Calculated properties

Measurements on LaOF (R-3m) find a formation enthalpy of -1211 kJ/mol (powder, 298 K, oxide melt drop solution calorimetry). We ran r2SCAN+rVV10 on rhombohedral lanthanum oxyfluoride (R3̄m) and found that its heat of formation is -4.20 eV atom⁻¹.
When Al₂H₃F₃ (P1) is calculated with r²SCAN, the heat of formation is -1.93 eV atom⁻¹.